Computed values

CuV4Te8(001) surface [F-43m], 5.4 Å film by HSE → vacuum work function 5.14 eV
Mo6WTa5(001) surface [Immm], 20.3 Å film by r²SCAN → DOS within ~0.2 eV of E_F 0.661 states/eV per atom
Ti8CO4 [P-4m2], neutral Ti self-interstitial (Ti_i), 26-atom cell by MS-PBEl → DOS within ~0.4 eV of E_F 0.549 states/eV per atom
Sb3AsSe6 [P21/m] by r²SCAN+D3(BJ) → heat of formation -0.20 eV atom⁻¹
IrTi4Zr [C2/m] by LDA (remark: doubtful: it includes the strain energy of another functional's geometry) → heat of formation -0.35 eV atom⁻¹
ε-Al8Fe5, Pd substituting for Al (Pd_Al) (12-fold site), 1 in 16 by LDA (remark: doubtful) → net magnetic moment of the simulation cell (spin only) 14.39 μ_B
NiAs-type scandium monotelluride, In substituting for Sc (In_Sc), 1 in 18 by BEEF-vdW → DOS within ~0.4 eV of E_F 0.842 states/eV per atom
Fe5PtPd4 [P4/mmm], (101) surface, 10.6 Å film by GGA-PBEsol → surface energy σ 2.26 J m⁻²
ordered GaTe0.5Se0.5 [P-1] by HSE06+D3(BJ) → calculated largest spacing between adjacent energy levels near the Fermi level 1.117 eV, calculated highest occupied to lowest unoccupied eigenvalue gap 1.117 eV; vs expt.: GaTe0.5Se0.5 (alloy, monoclinic, C2/m): band gap = 1.8 eV (nanostructure, photoluminescence)
ScAuGa [P31m], Ni substituting for Au (next to 6 Ga and 3 Sc), 1 in 9 by r²SCAN → substitutional energy 0.02 eV
Hf3Ta3Zr2V [R3] by PBEsol+SOC → calculated E_gap 0.00 eV
Pt4Rh4Ru, (100)-oriented film, about 8 Å thick (on the ordered crystal's own axes) by AM05 → vacuum work function 4.62 eV
hcp Co [P63/mmc] by MEAM (force field) → V/N 11.1 A^3/atom; vs expt.: volume = 11.08 Å³/atom (diffraction)
chalcopyrite silver indium diselenide [I-42d], Sc substituting for Ag (Sc_Ag), 1 in 10 by r²SCAN+D3(BJ) (remark: doubtful: the moment doesn't fit the electron count, so bands are partly filled on this k-mesh) → net magnetic moment of the simulation cell (spin only) 1.499 μ_B, largest single-site spin moment (m_max) 0.405 μ_B
ZnB2C8N8 [P-3m1], sheet, 1 layer by HSE06+D3 → average nearest-neighbor distance ⟨d_NN⟩ 1.246 Å, geometric thickness (center to center of the outermost atoms) 9.955 Å, a-axis lattice constant 7.436 Å
ScSbTe [I4/mmm] by PET-OMAD-S (machine-learned potential) → heat of formation -0.88 eV atom⁻¹